DFT results

Compound	Symmetry	Case	Method	Remark	Result	experiment
Sb2SnTeSe4	P1	-	HSE06	-	theoretical band gap 1.6 eV	-
Al1 Ga4 N8 Sc1 Y2	Amm2, no. 38	-	DD-r2SCANH	-	onset of strong absorption (10 per μm) 4.312 eV; reflectance at 589 nm 16.98 %; refractive index at 589 nm 2.401; extinction coefficient at 589 nm 0.000; refractive index at 193 nm 2.906; extinction coefficient at 193 nm 1.571	-
Ni3Fe	Pmmm	-	r2SCAN	-	volume 11 Å³/atom	Ni3Fe (Pm-3m): volume 11.14 Å³/atom (diffraction)
O2 Sc6 Ti1 Zr1	Cm, no. 8	-	WC	-	density of states within about 0.2 eV of the Fermi level 1.199 states/eV per atom	-
Mn8 Nb1 Ni3	P3m1, no. 156	-	r2SCAN	doubtful	density of states within about 0.4 eV of the Fermi level 0.942 states/eV per atom; spin polarisation near the Fermi level -33.19 %; shear modulus (Hill average) 36.64 GPa; Young's modulus (Hill average) 87.69 GPa; elastic constant C11 64.70 GPa; elastic constant C12 4.88 GPa	-
CaNiSi3	Cmmm	-	PBEsol	-	bulk modulus 106 GPa	-
lithium tetraselenophosphate (Li3PSe4)	Pmn21, no. 31	-	PET-OMAD-S (machine-learned potential)	-	bulk modulus 27 GPa	-
Au1 Bi1 Sr1	P-6m2, no. 187	-	HSE06	-	elastic constant C13 11.55 GPa; elastic constant C33 65.01 GPa; elastic constant C44 12.19 GPa; Poisson's ratio (Hill average) 0.306; longitudinal speed of sound in a polycrystal 2.851 km/s; transverse speed of sound in a polycrystal 1.508 km/s	-
tantalum(V) oxide (Ta2O5)	C2/m, no. 12	uniaxial strain ε = +1.6% along [001]	HSE06	-	lattice constant a 8.674 Å; lattice constant b 6.644 Å; lattice constant c 5.983 Å; density 5.755 g/cm³; mean distance to the nearest neighbour 1.872 Å; shortest distance from Ta to its first shell of neighbours 1.850 Å	unstrained Ta2O5 (phase not stated): density 8.311 g/cm³
BaLaAlS4	P21/m	-	r2SCAN	-	formation energy -2.1 eV/atom	-
Co3Pd2Pt3	P3m1	-	optB88-vdW	-	theoretical band gap 0.0 eV	-
S4 Se1 Ti1	P2/m, no. 10	-	rev-vdW-DF2	-	formation energy -0.6 eV/atom	-